| crystal | space group | case | observed | functional | remark | result |
|---|---|---|---|---|---|---|
| cubic perovskite PbSnO3 | Pm-3m | - | PbSnO3 (Fd-3m): volume 15.39 Å³/atom (diffraction) | LAK | - | volume per atom 13.8 Å3/atom |
| Zr3N2O3 | Cmc21 | - | - | HSE06@PBE | - | calculated bandgap energy 4.28 eV |
| YGaAl₂N₄ | C2/m, No. 12 | +0.5% uniaxial strain along [100] | - | r2SCAN meta-GGA | - | strain energy E_s 0.318 meV atom⁻¹; uniaxial stress (+ tensile, − compressive) 2.052 GPa |
| YTaO₄ (yttrium tantalate) | P-4m2, No. 115 | - | - | DFT (PBEsol) | doubtful | directionally averaged hole effective mass (harmonic mean) 1.352 m_0 |
| CsTlCoO₂ | Cccm, No. 66 | - | - | PBE+U | - | length of lattice vector a 10.25 Å; unit cell dimension b 11.74 Å; lattice parameter c 6.734 Å |
| MnFePd₆ | Fm-3m, No. 225 | +1.5% biaxial strain in the (001) plane | - | DFT (PBEsol) | - | mass density 10.84 g/cm3; mean nearest-neighbour distance 2.713 Å; min. Pd–1NN distance 2.713 Å; longest center-to-vertex distance in the Pd coordination polyhedron 2.759 Å; perpendicular strain ε_⊥ along the (001) normal -1.971 % |
| InSbPAs | Pmm2, No. 25 | -0.75% biaxial strain in the (010) plane | - | DFT (PBE) | doubtful: the k-mesh, or the interpolation on it, may be too coarse | DOS near E_F (about ±0.2 eV) 0.254 states/eV per atom; average Fermi velocity 6.077 10⁵ m/s |
| 39R-silicon carbide | R3m, No. 160 | - | a = 3.073, c = 82.96 Å (33R); SiC (phase not stated): density 3211 kg/m³ (whisker) | DFT (PBEsol) | - | length of lattice vector a 3.081 Å; lattice parameter c 98.24 Å; mass density 3.216 g/cm3; mean nearest-neighbour distance 1.886 Å; min. C–1NN distance 1.885 Å; longest center-to-vertex distance in the C coordination polyhedron 1.895 Å |
| CoNiSi₄ | P4/mmm, No. 123 | +1% biaxial strain in the (001) plane | - | DFT (PBEsol) | - | perpendicular strain ε_⊥ along the (001) normal -1.104 % |
| FeOCl-type titanium nitride bromide | - | -1.5% biaxial strain in the (001) plane | - | PBE+D3(BJ) | doubtful | directionally averaged hole effective mass (harmonic mean) 0.346 m_0 |
| Ba₂HfPbO₆ | P4/mmm, No. 123 | - | - | DFT (PBE) | doubtful | electron band mass 0.26 m_0 |
| InAlO₃ | R3c, No. 161 | - | - | DFT (PBEsol) | - | electron band mass 0.27 m_0 |
| ScZnInO₄ | R3m, No. 160 | - | - | mBJ | - | electron band mass 0.40 m_0 |
| TaMo₃S₄Se₄ | P3m1, No. 156 | +2% biaxial strain in the (0001) plane | - | rev-vdW-DF2 | - | DOS near E_F (about ±0.4 eV) 0.216 states/eV per atom; strain energy E_s 10.68 meV atom⁻¹; half-trace of the in-plane stress tensor (compression negative) 4.428 GPa |
| ordered W₀.₂₅Mo₀.₇₅Te₂ | Pmm2, No. 25 | - | - | TASK | - | calculated bandgap energy 1.03 eV |
| SbGa2P2As | Imm2 | - | - | DFT (PBE) | - | volume per atom 23.8 Å3/atom |
| ordered Hg₀.₅Cd₀.₅Se₀.₅Te₀.₅ | P4/mmm, No. 123 | - | - | r2SCAN meta-GGA | doubtful | average Fermi velocity 6.981 10⁵ m/s |
| rhombohedral molybdenum diboride | - | - | MoB2 (P6/mmm): volume 8.14 Å³/atom (diffraction) | PET-OMat-S (machine-learned potential) | - | volume per atom 9.2 Å3/atom |
| Hg₃Zn₃S₅Se | P3m1, No. 156 | - | - | PET-OMat-S (machine-learned potential) | - | lowest zone-center optical phonon frequency (negative if imaginary) 22.09 cm^-1 |
| Sc₂AlN₃ | P-3m1, No. 164 | +2% uniaxial strain along [1-100] | - | MACE-MPA-0 (machine-learned potential) | - | strain energy E_s 4.357 meV atom⁻¹; uniaxial stress (+ tensile, − compressive) 6.542 GPa |
| CsScNb₂O₇ | P4/mmm, No. 123 | - | - | DFT (PBE) | - | calculated minimum direct band gap 1.440 eV |
| ordered CuIn₀.₅Al₀.₅O₂ | P-3m1, No. 164 | +2% biaxial strain in the (10-10) plane, other dimensions held | - | HSEsol | - | calculated minimum direct band gap 3.018 eV |
| t-zirconium dioxide | - | - | highest zone-centre phonon 648 cm⁻¹ (tetragonal, powder, Raman spectroscopy) | vdW-DF | without LO-TO splitting | ω_max(Γ) 616 cm^-1 |
| NaS (sodium disulfide) | P6₃/mmc, No. 194 | at 6 GPa | - | r2SCAN meta-GGA | - | calculated minimum direct band gap 1.758 eV |
| GaAl₂N₃ | P3m1, No. 156 | +4.5% shear strain between [11-20] and [1-100] | GaAl2N3 (alloy, P63mc): band gap 4.87 eV (film, optical transmittance and reflectance) | HSE06@PBE | - | calculated bandgap energy 4.11 eV |
| PbSiCSn | P3m1, No. 156 | - | - | rSCAN | - | DOS near E_F (about ±0.4 eV) 0.305 states/eV per atom |
| WMo3N4 | P-6m2 | - | - | MACE-MPA-0 (machine-learned potential) | without LO-TO splitting | ω_max(Γ) 621 cm^-1 |
| Nb₃V₃S₈ | Pm, No. 6 | - | - | MACE-MPA-0 (machine-learned potential) | - | Voigt–Reuss–Hill shear modulus 47.61 GPa; E_VRH 116.8 GPa; Poisson's ratio (Hill) 0.227; polycrystalline longitudinal elastic wave velocity v_l 5.496 km/s; polycrystalline transverse sound velocity 3.265 km/s; Debye temperature from elastic wave velocities 408.6 K |
| PtMoTe₄ | P2/m, No. 10 | - | - | DFT-LDA | doubtful: it includes the strain energy of another functional's geometry | formation energy -0.13 eV/atom |
| SnPtS₄ | C2/m, No. 12 | -1% biaxial strain in the (100) plane | - | r2SCAN meta-GGA | - | calculated bandgap energy 0.89 eV |
| InGa3Te4 | P3m1 | +0.8% biaxial strain in the (0001) plane | - | PBE+D3(BJ) | - | strain energy E_s 0.851 meV atom⁻¹; half-trace of the in-plane stress tensor (compression negative) 0.597 GPa |
| GeBi₂Se₂Te₂ | - | ultrathin sheet | - | HSE06@PBE | - | calculated minimum direct band gap 0.632 eV |